{"formula": "monoclinic Cu2Sb4Sr3", "sg": "C2/m, monoclinic", "xc": "r2SCAN+rVV10", "G [GPa]": 20.1, "Young's modulus [GPa]": 52.4, "ν": 0.30, "density [g/cc]": 5.70, "modulus of hydrostatic compression [GPa]": 40.5, "universal anisotropic index": 1.4}
{"formula": "orthorhombic NbS2", "sg": "Cmcm, orthorhombic", "xc": "hybrid DFT (HSE06)", "computed minimum direct band gap [eV]": 0.64}
{"formula": "tetragonal B2IrLa2N2Rh", "sg": "P-4m2, tetragonal", "xc": "DFT (r2SCAN)", "abs(CQ) for N [MHz]": 0.422, "highest-frequency N NQR line [MHz]": 0.354}
{"formula": "cubic Fe6GaN2Ni", "sg": "Fm-3m, cubic", "xc": "r2SCAN + SOC", "spin contribution to the magnetization [T]": 1.65}
{"formula": "rhombohedral Cu2GaPdSc4", "sg": "R-3m, rhombohedral", "xc": "DFT (r2SCAN)", "NN Sc–Cu separation [Å]": 2.81, "NN Sc–Pd separation [Å]": 2.81, "NN Sc–Ga separation [Å]": 2.85}
{"formula": "orthorhombic CoFe2Zr3", "sg": "Cmmm, orthorhombic", "xc": "DFT (r2SCAN)", "real part ε1 of the complex permittivity for 633 nm light": 5.6, "imaginary permittivity ε″ at 633 nm": 22}
{"formula": "rhombohedral Hf2LaZn9", "sg": "R-3m, rhombohedral", "xc": "DFT (r2SCAN)", "absolute local spin moment on Hf including SOC [μB]": 0.45, "total spin magnetization with SOC [μB per formula unit]": 1.92}
{"formula": "tetragonal Ni3S2", "sg": "P-42_1m, tetragonal", "xc": "hybrid DFT (HSE06)", "computed E_gap [eV]": 0.00, "measured": "Ni3S2 (R32): band gap = 0 eV (a metal, no gap)"}